DFT results

Experiment gives unstrained Br3CsPb (Pnma) a volume of 39.83 Å³/atom (diffraction).
Task: estimate the PBEsol result for orthorhombic Br3CsPb ((010) in-plane biaxial strain of -1.5%).
Answer: volume 36.1 Å³ per atom

Task: estimate the r2SCAN result for Au2In2Sc3Zn2 (Cm, monoclinic) (same cell size and shape as Sc3Au2Al2Zn2).
Answer: density of states within about 0.2 eV of the Fermi level 0.416 states/eV per atom, shear modulus (Hill average) 59.48 GPa, Young's modulus (Hill average) 155.1 GPa, Poisson's ratio (Hill average) 0.304, longitudinal speed of sound in a polycrystal 4.808 km/s and transverse speed of sound in a polycrystal 2.552 km/s

Task: estimate the r2SCAN result for Ba2GaO6Ta (Fm-3m, cubic).
Answer: formation energy -3.05 eV per atom

Q: What does r2SCAN give for Cu2ZnGeS4 (P1)?
A: The energy relative to the I-42m order is 5.662 meV/atom.

Task: estimate the r2SCAN result for CoPd2PtTe6 (R-3, rhombohedral) (under 0.5 GPa).
Answer: volume 23.1 Å³ per atom

Q: What does r2SCAN give for Cd2GeSiP4 (I-4)?
A: The density is 4.272 g/cm³, the mean distance to the nearest neighbour is 2.342 Å, the lattice constant a is 5.728 Å, the lattice constant c is 10.65 Å and the mean distance from the Cd site to its 4 nearest neighbours is 2.568 Å.

Task: estimate the LDA (VWN) result for Pt3Ni2CuAl6 (Cmmm).
Answer: theoretical band gap 0.00 eV

Q: What does HSE06 give for Cu4O6PbSr (C2/m, monoclinic)?
A: The theoretical band gap is 0.00 eV.

Q: What does rMS-RPBEl give for FeGaMn2N (P4/mmm, tetragonal)?
A: The volume is 11.7 Å³ per atom.

Q: What does PBEsol give for Lu2O7Pb2 (Fd-3m, cubic)?
A: The onset of strong absorption (10 per μm) is 2.438 eV, the reflectance at 589 nm is 21.85 %, the refractive index at 589 nm is 2.715, the extinction coefficient at 589 nm is 0.308, the refractive index at 193 nm is 2.306 and the extinction coefficient at 193 nm is 1.402.

Task: estimate the OFR2 result for Hg2MgTe3 (I4/mmm) (remark: doubtful: it includes the strain energy of another functional's geometry).
Answer: formation energy -0.32 eV per atom

Q: What does r2SCAN+SOC give for NaPdSr3 (I4mm, tetragonal)?
A: The formation energy is -0.21 eV per atom.

Q: What does r2SCAN give for Ag2CdGeSTe3 (P1, triclinic) (P1 atomic arrangement with 67% mixed pairs)?
A: The theoretical band gap is 0.51 eV.

Task: estimate the PET-MAD-S 1.6 (machine-learned potential) result for Zn3Ga2Se6 (R3) (-1% biaxial strain in the (10-10) plane).
Answer: volume 23.6 Å³ per atom

Q: What does HISS give for Co2NiPd (P4/nmm) (on the lattice of Co2PtPd)?
A: The density of states within about 0.2 eV of the Fermi level is 0.279 states/eV per atom, the spin polarisation near the Fermi level is -13.69 % and the largest spin moment on one atom is 2.411 μB.

Q: What does CHGNet 0.3.0 (machine-learned potential) give for BiNiO3 (R3m, rhombohedral)?
A: The lowest optical phonon at the zone centre (negative if imaginary) is 94.57 cm⁻¹.

Q: What does r2SCAN give for BiGaHK (P3m1, trigonal) (remark: doubtful)?
A: The mean distance from the Ga site to its first shell of neighbours is 1.637 Å.

Q: What does HSE06 give for NbSe4Ti (C2/m, monoclinic) (remark: doubtful: the average over energy may be far from the value at the Fermi level itself, and can even change the other way)?
A: The density of states within about 0.4 eV of the Fermi level is 0.292 states/eV per atom.

Task: estimate the WC result for CaFe4Sb12 (Im-3) (remark: doubtful: it includes the strain energy of another functional's geometry).
Answer: formation energy -0.19 eV per atom

Task: estimate the r2SCAN+D3(BJ) result for C6H12N2S4 (P-1) (remark: without LO-TO splitting).
Answer: highest zone-center phonon frequency 3277 cm⁻¹

Task: estimate the PBEsol result for B6Mn5 (Cmmm, orthorhombic) (FM spin arrangement).
Answer: longitudinal speed of sound in a polycrystal 8.865 km/s, transverse speed of sound in a polycrystal 5.254 km/s and elastic Debye temperature 872.2 K

Q: What does HSE06 give for Cd3HgSe2Te2 (Amm2)?
A: The theoretical smallest direct gap is 0.849 eV and the median energy of the optical transitions is 5.045 eV.

Q: What does PBEsol give for MnIrCoAl (P4/nmm) (+0.8% uniaxial strain along [001])?
A: The net magnetic moment is 1.05 μB per atom.

Q: What does PBEsol give for CTi2 (P-3m1) (on the lattice of CV2)?
A: The elastic Debye temperature is 654.5 K.

Task: estimate the PBEsol+DMFT result for AuC2GeMo4 (P-6m2, hexagonal).
Answer: largest lasting moment of a d shell in the paramagnet 0.083 μB, largest instantaneous moment of a d shell 1.756 μB and mass enhancement of the quasiparticles 1.100

Q: What does DD-r2SCANH give for C14H14N4O4 (P-1, triclinic) ((001) in-plane biaxial strain of +1.5%)?
A: The theoretical smallest direct gap is 4.914 eV.

Q: What does PBEsol give for AgIn2Ni (P3m1, trigonal) (under 4 GPa) (remark: doubtful: the k-mesh, or the interpolation on it, may be too coarse)?
A: The density of states within about 0.2 eV of the Fermi level is 0.496 states/eV per atom and the mean Fermi velocity is 5.769 10⁵ m/s.

Q: What does LDA give for Cr2Ir2CoNi (Pm)?
A: The density of states within about 0.2 eV of the Fermi level is 0.975 states/eV per atom.

Q: What does HSE06 give for Cd3O8Pb5 (Cm, monoclinic)?
A: The theoretical smallest direct gap is 2.593 eV.

Experiment gives CdP2 (Pna21) at ambient pressure a volume of 23.07 Å³/atom (diffraction).
Q: What does HSE06 give for orthorhombic CdP2 (under 4 GPa)?
A: The volume is 22.1 Å³ per atom.

Task: estimate the PBEsol result for Br12CrCs4Si (R-3m, rhombohedral).
Answer: theoretical band gap 0.00 eV

Q: What does PET-OMAD-S (machine-learned potential) give for Ga2Al3As5 (Cm)?
A: The bulk modulus is 66 GPa.